compound, space group, case, functional, remark, result, measured
Y3La5S8, No. 166, -, GGA-PBEsol, -, shear modulus (Hill average) 45.56 GPa; Young's modulus (Hill average) 117.7 GPa; elastic constant C11 151.7 GPa; elastic constant C12 47.98 GPa, -
ordered Cs0.2Rb0.8Br, No. 139, "(1 1 0) face, 13.9 Å thick layer", mBEEF, -, electron affinity 1.24 eV, -
Ti3AgCu4, Pmm2, "In substituting for Ag, 1 in 4", r²SCAN, -, density of states within about 0.4 eV of the Fermi level 0.761 states/eV per atom, -
GaRuZrSc, No. 99, "neutral interstitial oxygen, 32-atom supercell, elemental reference states", r²SCAN, -, defect formation energy -3.37 eV, -
Au3RhCa4, No. 166, "(10-10) face, 7.2 Å thick layer", r²SCAN, doubtful, density of states within about 0.2 eV of the Fermi level 0.317 states/eV per atom, -
Pd4PtNb, No. 65, "(1 0 0) face, 3.9 Å thick layer", r²SCAN, -, surface energy 1.97 J/m², -
Ni3AgY2Ge4, No. 21, "lanthanum-on-yttrium substitution, site fraction 1/6", HISS, -, density of states within about 0.4 eV of the Fermi level 0.307 states/eV per atom, -
CrCuSr2O3S, No. 129, "(1 0 0) face, 9.7 Å thick layer", r²SCAN+rVV10, -, electron affinity 2.07 eV, -
ordered ZnS0.25Se0.75, No. 8, "(0 1 0) face, 7.9 Å thick layer", r²SCAN, -, electron affinity 3.50 eV, -
InCu2Hf, No. 225, "(1 1 0) face, 6.7 Å thick layer", HSE, doubtful: it includes the strain energy of another functional's geometry, surface energy 1.59 J/m², -
CuPd3Ba3, -, "(001) thin film, thickness ≈ 15 Å, indices referred to the ordered cell, Zn substituted for the outermost Pd", GGA-PBEsol, -, theoretical band gap 0.00 eV, -
ordered Cd2SnSe0.5S3.5, No. 6, -, HSE, -, energy of mixing from Cd2SnSe4 and Cd2SnS4 in the I-42m structure 1.379 meV/atom, -
Ni2Pt5Si, No. 55, -, r²SCAN, -, lattice constant a 5.359 Å; lattice constant b 10.41 Å; lattice constant c 3.976 Å, -
PdZr6Te2, No. 189, "(10-10) face, 6.7 Å thick layer", HISS, -, density of states within about 0.2 eV of the Fermi level 1.250 states/eV per atom, -
CuZrF6, C2/m, -, PBEsol+SOC, -, "largest spin moment on one atom 0.760 μB; largest orbital moment on one atom, in size 0.080 μB", -
scheelite-type WBaO4, No. 88, "magnesium-on-tungsten substitution, 12.5% Mg-doped", HSE, -, theoretical gap between filled and empty levels 3.014 eV; net spin moment of the cell 4 μB; largest spin moment on one atom 0.841 μB, -
Mn3N2, -, "(101) film, about 11 Å thick, with Fe for the outermost Mn", HSE, -, net moment 1.80 μB per atom, -
Ga4NiCa, No. 51, "(0 0 1) face, 13.6 Å thick layer", PET-OMat-S (machine-learned potential), -, surface energy 0.59 J/m², -
Zr4Co, Ibam, -, PET-OMat-S (machine-learned potential), -, bulk modulus 93 GPa, -
Cs2PoAt6, No. 225, "(1 1 1) face, 6.9 Å thick layer", HISS, -, ionization potential 6.34 eV, -
Ni5Mn, No. 189, "(10-10) face, 7.4 Å thick layer", r²SCAN, -, net moment 1.26 μB per atom, -
SrSi2-type BaSi2, -, -, r²SCAN, -, volume 25.5 Å³ per atom, BaSi2 (P-3m1): volume 25.20 Å³/atom (diffraction)
AlCo5MoTa, No. 38, "neutral cobalt-site vacancy (site 3 of 3), 32-atom supercell, elemental reference states", PET-OMat-S (machine-learned potential), -, defect formation energy 1.26 eV, -
La2Ir3PdSi4, P-4m2, "neutral Si vacancy (site 1 of 3), 30-atom cell", r²SCAN-L, -, density of states within about 0.4 eV of the Fermi level 0.657 states/eV per atom, -
SrLiP, No. 194, "(11-20) face, 6.5 Å thick layer", GGA-PBEsol, -, surface energy 1.01 J/m², -
InZnLa2, No. 123, "neutral antisite indium on the zinc sublattice, 32 atoms/cell", vdW-DF, -, density of states within about 0.4 eV of the Fermi level 0.893 states/eV per atom, -
NiZrSi2, No. 63, -, SevenNet-l3i5 (machine-learned potential), without LO-TO splitting, top optical phonon 490 cm⁻¹, -
ordered Mg0.25Cd0.25Zn0.5Te, No. 82, -, DD-RSH-CAM, -, theoretical widest gap near the Fermi level 2.595 eV; theoretical gap between filled and empty levels 2.595 eV, -
NiYbSb, No. 216, "neutral ytterbium-site vacancy, 24 atoms/cell", GGA-PBEsol, doubtful, density of states within about 0.4 eV of the Fermi level 4.342 states/eV per atom; net spin moment of the cell 2.162 μB, -
FeSi-type RuSi, No. 198, "vanadium-on-ruthenium substitution, site fraction 1/16", r²SCAN, -, theoretical gap between filled and empty levels 0.106 eV, -
Zn4Ag4Au5, No. 2, "neutral zinc-site vacancy, 26-atom supercell, elemental reference states", GGA-PBEsol, -, defect formation energy 0.90 eV, -
Sc8GeAs5, I-4, "Y substituting for Sc (site 2 of 2), 1 in 16", r²SCAN+SOC, doubtful: it includes the strain energy of another functional's geometry, substitution energy 0.04 eV, -